formula	space group	case	method	remark	result	experimental value
LuAgS2	I41/amd, No. 141	(100) in-plane biaxial strain of -1.6%	r²SCAN	-	harmonic mean of the directional hole effective masses 0.496 m_0; strain energy per atom 4.190 meV/atom; average in-plane stress (tensile positive) -2.150 GPa	-
monoclinic AlNbO4	C2/m	+0.5% uniaxial strain along [100]	HSE06@PBE	-	theoretical lowest direct band-gap energy E_dir 5.858 eV	-
zincite (ZnO)	-	-	GGA-PBE	-	volume 12 Å^3/atom	volume 11.90 Å³/atom (293 K, diffraction)
ScGe2InTe5	P3m1, No. 156	(0001) in-plane biaxial strain of +1%	rVV10	-	lattice strain Δd/d_0 of the (0001) planes -0.853 %	-
h-ScN	-	-	GW (G0W0 from PBE)	-	theoretical lowest direct band-gap energy E_dir 2.126 eV	ScN (rock-salt, Fm-3m): smallest direct gap 2.1 eV
V2AlC MAX phase	P63/mmc	-1% biaxial strain in the (0001) plane	PET-OMAD-S (machine-learned potential)	-	volume 12 Å^3/atom	-
SnZnSSe	P-6m2, No. 187	at a pressure of 2 GPa	rev-vdW-DF2	-	volume 27 Å^3/atom	-
alpha-SnS	Pnma, No. 62	uniaxial [001] strain of +1%	HSE	-	theoretical energy band gap 1.2 eV	unstrained SnS (orthorhombic, Pnma): band gap 1.08 eV
In3AuSn	Cm, No. 8	uniaxial [010] strain of -1%	MACE-MPA-0 (machine-learned potential)	doubtful: it relaxed to a cell whose proportions differ from the given one's by over 8%	volume 26 Å^3/atom	-
Si2GeO6	C222, No. 21	(001) in-plane biaxial strain of +1%	DFT-LDA	doubtful	harmonic mean of the directional hole effective masses 2.683 m_0	-
In2GaAl3N6	P31m, No. 157	uniaxial [0001] strain of +2.4%	GGA-PBE	-	volume 13 Å^3/atom	-
Mg5ZnO6	P-3m1, No. 164	-	GGA-PBE	-	conduction-band effective mass 0.42 m_0	-
rock-salt LaTe	-	-	GGA-PBEsol	without LO-TO splitting	maximum zone-center phonon frequency (no LO-TO splitting) 157 cm⁻¹	-
AlTaO4	Cmmm	-	WC	-	theoretical energy band gap 1.8 eV	-
ε-InSe	-	-	PET-OMat-S+D3(BJ) (machine-learned potential)	-	single-crystal elastic constant C44 10.36 GPa; Poisson's ratio ν_H in the Hill approximation 0.281	-
NbMo2Si6	C222, No. 21	-	rev-vdW-DF2	-	density of states within about 0.2 eV of the Fermi energy 0.296 states/eV per atom	-
Sb2B3N5	Fmm2, No. 42	-	rev-vdW-DF2	-	volume 12 Å^3/atom	-
LuRu3C	Pm-3m	+1.2% biaxial strain in the (110) plane	SevenNet-0 (machine-learned potential)	-	strain energy per atom 3.139 meV/atom; average in-plane stress (tensile positive) 2.966 GPa	-
Si5C3Ge2	R3m, No. 160	at a pressure of 1.5 GPa	GGA-PBEsol	-	volume 15 Å^3/atom	-
ErHfC4	Pmmm, No. 47	+1.5% biaxial strain in (010), no Poisson relaxation	GGA-PBEsol	-	density of states within about 0.2 eV of the Fermi energy 0.900 states/eV per atom; spin polarization near E_F -78.66 %; maximum atom-resolved spin moment 2.351 μ_B; strain energy per atom 7.335 meV/atom; average in-plane stress (tensile positive) 7.613 GPa	-
ZrCo6Ge4Si2	P-6m2, No. 187	-	TPSS	doubtful: it includes the strain energy of another functional's geometry	ΔE_f -0.5 eV atom⁻¹	-
SnSe2	-	two-dimensional structure, -1.2% in-plane biaxial strain	SevenNet-0+D3(BJ) (machine-learned potential)	without LO-TO splitting	maximum zone-center phonon frequency (no LO-TO splitting) 202 cm⁻¹	-
Li3Hg	Fm-3m, No. 225	-	GGA-PBEsol	without LO-TO splitting	maximum zone-center phonon frequency (no LO-TO splitting) 361 cm⁻¹	-
Ga5AlN6	Cm, No. 8	(001) in-plane biaxial strain of +1.2%	GFN1-xTB (tight binding)	-	volume 13 Å^3/atom	-